Computed values

DFT-PBE gives Sc2InGaO6 (space group R3) a mean electron mass of 0.38 m_e.
PBE+D3 gives Hg2PCl (space group P3m1, No. 156) (remark: doubtful) a mean Fermi velocity of 3.759 10⁵ m/s.
DFT (LDA) predicts that TaNbN2 (space group P3m1) has a volume of 12.6 Å³/atom.
DFT-PBEsol gives NiAl (nickel monoaluminide) (space group P-6m2, No. 187) a volume of 12.2 Å³/atom. In the lab, NiAl (Pm-3m) shows a volume of 11.96 Å³/atom (diffraction).
DFT-PBE gives ordered TiS1.75Se0.25 (space group Pm, No. 6) (remark: doubtful: it includes the strain energy of another functional's geometry) an energy of formation of -1.25 eV/atom.
DFT-PBEsol predicts that an atomically thin sheet of GeBi2S2Te2 (ε_yy = +3.2%, other strain components zero, y in-plane and ⊥ shortest lattice vector) has an energy relative to the unstrained cell of 5.282 meV/atom and a uniaxial stress, positive in tension of 2.455 N/m.
DFT-PBEsol predicts that RbLi2Sb (space group Fm-3m, No. 225) has a mean electron mass of 0.42 m_e.
revPBE predicts that CsAgF2 (space group R-3m, No. 166) (remark: doubtful) has a hole mass (harmonic mean over directions) of 2.992 m_e.
rev-vdW-DF2 predicts that ordered W0.5Mo0.5Te2 (space group P-3m1, No. 164) (-1% [0001] uniaxial strain) has a mean transverse strain of 0.082 %.
DFT-PBEsol gives Sc2O2Se (space group I4/mmm) (at 5 GPa) a change in volume of -4.281 %.
r2SCAN+D3(BJ) gives ordered W0.5Mo0.5SSe (space group P-3m1, No. 164) (+0.5% [1-100] uniaxial strain) a mean transverse strain of -0.095 %.
DFT-PBEsol predicts that wurtzite lithium chloride has a mean electron mass of 0.51 m_e.
DFT-PBE gives Co2PtNi9 (space group P4/mmm, No. 123) a density of states within about 0.4 eV of the Fermi level of 1.441 states/eV per atom, a spin polarisation near the Fermi level of -66.36 % and a largest spin moment on one atom of 1.779 μB.
PBE+D3(BJ) gives Sn2CGe (space group P-4m2, No. 115) a bulk modulus of 69 GPa.
DFT-r2SCAN predicts that ordered PbS0.5Se0.5 (space group C2/m, No. 12) (remark: doubtful) has a hole mass (harmonic mean over directions) of 0.146 m_e.
DFT-PBE predicts that wurtzite zinc telluride (space group P63mc, No. 186) has a shear modulus (Hill average) of 20.26 GPa, a Young's modulus (Hill average) of 53.00 GPa, an elastic constant C11 of 73.42 GPa, an elastic constant C12 of 35.86 GPa and an elastic constant C13 of 27.30 GPa. As measured, ZnTe (F-43m) has a shear modulus of 23.5 GPa and a Young's modulus of 61.1 GPa.
TPSS predicts that VFe2Be (space group Fm-3m) has a volume of 10.1 Å³/atom.
SevenNet-0 (machine-learned potential) predicts that gamma-TiCu has a volume of 14.4 Å³/atom. Measurements on it find a volume of 14.22 Å³/atom (diffraction).
DFT-PBEsol gives YScBi2O6 (space group R3, No. 146) an energy of formation of -2.41 eV/atom.
DFT (LDA) predicts that ordered Si0.5Ge2.5Sb4 (space group Pm, No. 6) has an energy of formation of 0.34 eV/atom.
MACE-MPA-0 (machine-learned potential) predicts that ordered Ba0.5Ca0.5TiO3 (space group P4/mmm, No. 123) has a volume of 12.4 Å³/atom.
HSE06+D4 gives Ga7As6Sb (space group R3m, No. 160) a calculated smallest direct gap of 0.462 eV.
GFN1-xTB (tight binding) predicts that RuCo2NiSi8 (space group Cmmm, No. 65) (under 5 GPa pressure) has a volume of 14.2 Å³/atom.
DFT-PBE gives Hf2CrN3 (space group P-3m1, No. 164) (remark: not the ground state) a density of 11.69 g/cm³, a mean distance to the nearest neighbour of 2.182 Å, a lattice constant a of 3.166 Å, a lattice constant c of 7.383 Å and a mean distance from the Cr site to its 6 nearest neighbours of 2.132 Å.